Simulation summary

- AlB2-type scandium diboride: PET-OMAD-S (machine-learned potential) (remark: without LO-TO splitting) highest optical phonon frequency at Γ 767 cm-1
- alpha-Sn (Fd-3m), -0.5% biaxial strain in the (001) plane: DFT-PBEsol (remark: without LO-TO splitting) highest optical phonon frequency at Γ 185 cm-1 [expt.: Sn (diamond cubic (alpha-Sn), Fd-3m): highest zone-centre phonon 198 cm⁻¹ (film, 300 K, Raman spectroscopy)]
- TiMoSiC (P63mc): DFT-PBEsol (remark: without LO-TO splitting) highest optical phonon frequency at Γ 657 cm-1
- SrPd2P2 (I4/mmm): DFT-PBEsol (remark: without LO-TO splitting) highest optical phonon frequency at Γ 371 cm-1
- MoB (Cmcm), on the lattice of NbB: PET-OMAD-S (machine-learned potential) (remark: without LO-TO splitting) highest optical phonon frequency at Γ 577 cm-1
- RuNiAl2 (Fm-3m): PET-OMAD-S (machine-learned potential) (remark: without LO-TO splitting) highest optical phonon frequency at Γ 343 cm-1
- rock-salt lithium chloride (Fm-3m): DFT-PBEsol (remark: without LO-TO splitting) highest optical phonon frequency at Γ 210 cm-1 [expt.: LiCl (Fm-3m): highest zone-centre phonon 201 cm⁻¹ (film, far-infrared transmission)]
- HfTiWC2 (R3m): MACE-MPA-0 (machine-learned potential) (remark: without LO-TO splitting) highest optical phonon frequency at Γ 604 cm-1
- AgSn (I41/amd): DFT (LDA) (remark: without LO-TO splitting) highest optical phonon frequency at Γ 143 cm-1
- alpha-tungsten carbide: CHGNet 0.3.0 (machine-learned potential) (remark: without LO-TO splitting) highest optical phonon frequency at Γ 415 cm-1
- marcasite-type RuAs2 (Pnnm), +1% biaxial strain in the (001) plane: DFT-PBEsol (remark: without LO-TO splitting) highest optical phonon frequency at Γ 297 cm-1
- Heusler ScPd2Al (Fm-3m): DFT-PBEsol (remark: without LO-TO splitting) highest optical phonon frequency at Γ 272 cm-1